YbAgS2 (I41/amd): calculated and measured properties

### Volume
| source | value | notes |
|---|---|---|
| r2SCAN+rVV10 | 20.61 Å³/atom | calculated |
| r2SCAN meta-GGA | 21.03 Å³/atom | calculated |
| experiment | 21.16 Å³/atom | diffraction |